Simulation summary

GGA-PBE gives Ge1 Mn1 Ni3 [P4/nmm, tetragonal] a density of 7.83 g/cm³, an energy above competing phases of 106 meV/atom, a cohesive energy of 4.52 eV/atom and a states at Fermi level of 0.41 per eV per atom.
r2SCAN+rVV10 predicts that Er1 Li1 Te2 [I4_1/amd, tetragonal] has an energy of formation of -1.5 eV per atom.
r²SCAN gives Al2 Ti4 Zr3 [P6_3/mmc, hexagonal] an energy of formation of -0.2 eV per atom.
DD-r2SCANH with spin-orbit coupling gives Cs2 F6 Pb1 [P-3m1, trigonal] a theoretical band gap of 9.0 eV.
the RPA on formation and cohesion (on PBE's orbitals) gives CsCl-type TiTc a formation energy by the RPA of -0.46 eV per atom and a cohesive energy by the RPA of 6.10 eV per atom.
r²SCAN predicts that Ba2 Cu1 O6 Tc1 [I4/mmm, tetragonal] (remark: the magnetic order is undecided) has a largest atomic moment of 0.59 μB, a magnetisation of 0.14 T, a size of the spin polarisation at Fermi level of 65 % and a lead of parallel spins over the best other order of 4 meV per magnetic atom.
GGA-PBE gives AuCu3-type ScGa3 an energy of formation of -0.5 eV per atom.
PBEsol+DMFT at 600 K predicts that 1T-Li2MnO2 (double counting: following, kelvin: 600) has a magnetic ions' share of the states at the poorer edge of the gap by DMFT, taken as 0 if there is no gap or a wide band sets it of 0.0 %.
r2SCAN+rVV10 predicts that As2 Cs1 In3 Te2 [I-4m2, tetragonal] has a density of 5.44 g/cm³, an energy above competing phases of 23 meV/atom and a cohesive energy of 3.10 eV/atom.
Measurements on K3FeO4 (Pnma) find a volume of 17.15 Å³/atom (diffraction). r2SCAN+U gives K3FeO4 [I-42m] a volume of 19 Å³ per atom.
r²SCAN gives Cs5 F11 Ni2 Rb2 [I4/mmm, tetragonal] a density of 4.77 g/cm³, an energy above competing phases of 5 meV/atom and a cohesive energy of 3.94 eV/atom.
GGA-PBE predicts that Hf2Pd2Zn [P4/mbm] has a volume of 18 Å³ per atom.
GGA-PBE gives In5 Rh1 Y1 [P4/mmm, tetragonal] a net moment of 0.0 μB per atom.
r²SCAN gives Cs1 Fe1 Ge1 O4 [I-4, tetragonal] a net moment of 0.0 μB per atom.
r²SCAN gives Cl4 Gd1 La3 O4 [Pmm2, orthorhombic] a theoretical band gap of 4.5 eV.
r²SCAN predicts that Cs4Pb4Sn5 [I4mm] has an energy of formation of -0.3 eV per atom.
HSE06 gives As2 Hg1 Li2 Mg1 [P-4m2, tetragonal] a theoretical least direct gap of 0.75 eV.
HSE06 gives Cd1 Na1 P1 [Pnma, orthorhombic] a theoretical least direct gap of 0.87 eV.
r²SCAN gives In1 Nb2 Ni2 [P4/mbm, tetragonal] a shear modulus of 57 GPa and a Young's modulus of 155 GPa.
r²SCAN predicts that As2 Ba1 Co1 V1 [P4/nmm, tetragonal] has a density of 6.33 g/cm³, an energy above competing phases of 33 meV/atom, a cohesive energy of 4.19 eV/atom and a states at Fermi level of 0.42 per eV per atom.
r2SCAN+rVV10 predicts that Al1 H5 O6 Si1 [P1, triclinic] has an energy of formation of -1.9 eV per atom.
r²SCAN gives Cr1 Cs2 H6 Mg1 [P-3m1, trigonal] a net moment of 0.0 μB per atom.
r2SCAN+rVV10 predicts that Na1 Te2 Tl1 [P6_3/mmc, hexagonal] has an energy of formation of -0.5 eV per atom.
r2SCAN+rVV10 gives Bi2 I10 Sn5 [P-3m1, trigonal] a net moment of 0.0 μB per atom.